## orthorhombic BiPS4 [Ibca]
optB88-vdW results
unit cell dimension a: 11.122 Å
cell parameter along the b axis: 10.694 Å
cell parameter along the c axis: 19.602 Å
experiment: a = 10.601, b = 11.112, c = 19.661 Å (diffraction, on the paper's own axes)

## Nb2C [Pnma]
r2SCAN+D3 results
mean atomic volume: 14 Å^3/atom

## wurtz-stannite MgCu2SiS4
r2SCANh results
unit cell dimension a: 7.545 Å
cell parameter along the b axis: 6.414 Å
cell parameter along the c axis: 6.171 Å
experiment: a = 7.563, b = 6.448, c = 6.179 Å (single crystal, single-crystal X-ray diffraction, on the paper's own axes)

## β-Mg2Si
HSEsol results
Debye temperature (ΘD): 594 K
experiment: Debye temperature 398 K

## rhombohedral CrSc3O6 [R-3]
GGA-PBEsol results
E_form: -3.2 eV atom⁻¹

## L21 AlHfPd2
PET-MAD (a learned potential that was trained on r2SCAN), at its own relaxed structure and not DFT's results
E_form: -0.8 eV atom⁻¹

## orthorhombic ZnGeN2
SCAN results
mean atomic volume: 11 Å^3/atom
experiment: volume 11.40 Å³/atom (diffraction)

## tetragonal Be12Ti [I4/mmm]
BEEF-vdW results
bulk modulus: 129 GPa
experiment: bulk modulus 123 GPa

## cubic Sc2O3
HSE06+D3 results
mean atomic volume: 12 Å^3/atom
experiment: volume 11.92 Å³/atom (diffraction)

## skutterudite Ru4CeP12
OFR2 results
unit cell dimension a: 8.043 Å
experiment: a = 8.042 Å (polycrystal, X-ray diffraction)

## monoclinic Ga2BaGe2O8 [P2_1/c], at the r2SCAN+D4 geometry
r²SCAN results
electronic part of the relative permittivity (εel): 2.89

## GaBr3 [P21/c]
B3LYP results
remark: it relaxed far from the starting structure
unit cell dimension a: 13.186 Å
cell parameter along the b axis: 9.596 Å
cell parameter along the c axis: 17.904 Å
crystallographic angle β: 110.50 °